Computed values

Compound, Symmetry, Case, lab value, Theory, Remark, Result
EuNiGe3, I4mm, -, -, SCAN+rVV10, -, DOS within ~0.2 eV of EF 0.521 states/eV per atom; electron spin polarization in an energy window around EF 42.44 %; highest spin magnetic moment among all atomic sites 6.548 μ_B
B2PAs, P-4m2, +0.75% biaxial strain parallel to (100), -, hybrid DFT (HSE06), -, lowest zone-center optical phonon frequency (negative if imaginary) 261.6 1/cm
In3N2, R-3m, -, -, LAK, -, DOS within ~0.2 eV of EF 0.111 states/eV per atom
InGaS3, Cmc21, -2% uniaxial strain along [100], unstrained InGaS3 (P61): band gap = 2.73 eV (imaging spectroscopic ellipsometry), SG4, -, calculated bandgap 1.86 eV
Ti2NbV2Fe, C2/m, -4.5% biaxial strain parallel to (100), -, HSE12s, without LO-TO splitting, maximum zone-center phonon frequency (no LO-TO splitting) 426 1/cm
ScHfTi2P2, I4mm, -, -, PET-MAD-S 1.6 (machine-learned potential), -, Voigt–Reuss–Hill shear modulus 77.56 GPa; E_Hill 194.2 GPa; stiffness matrix element C11 195.1 GPa; stiffness matrix element C12 106.3 GPa; stiffness matrix element C13 78.31 GPa; stiffness matrix element C33 263.6 GPa
MgHg3TeSe3, Cm, -, -, GW (G0W0@r²SCAN), -, calculated bandgap 0.63 eV
TaNbAs2, Pc, -, -, DFT (r2SCAN), -, formation energy -0.72 eV/atom
YCoSn2, Cmcm, -, -, DFT (r2SCAN), -, density ρ 7.798 g/cm^3; average nearest-neighbor distance ⟨dNN⟩ 2.720 Å; length of lattice vector a 4.235 Å; lattice parameter b 10.77 Å; c-axis lattice parameter 7.195 Å; ⟨d⟩ from the Sn site to its 12 NNs 3.083 Å
Zn4Se3Te, Cm, -, -, DFT-PBEsol, -, lowest zone-center optical phonon frequency (negative if imaginary) 45.20 1/cm
AgHfPO5, C2/c, -, -, DFT (r2SCAN), -, conduction-band effective mass 0.52 m_e
LuSnO2, C2/m, -, -, DFT (r2SCAN), -, length of lattice vector a 5.820 Å; lattice parameter b 3.358 Å; c-axis lattice parameter 7.051 Å; density ρ 8.165 g/cm^3; average nearest-neighbor distance ⟨dNN⟩ 2.243 Å; average nearest-neighbor distance around Lu (CN = 6) 2.225 Å
Sc6Sn2N, Fm-3m, -, -, DFT-PBEsol, -, cell volume per atom 19.5 Å^3/atom
Zn4SSeTe2, Cm, -, -, PET-OMat-S (machine-learned potential), -, bulk modulus 49 GPa
YGa2AlN4, Pmm2, -, -, DFT (r2SCAN), -, cell volume per atom 12.5 Å^3/atom
In5P4Sb, I-4m2, -, -, LC-ωPBE, -, cell volume per atom 26.0 Å^3/atom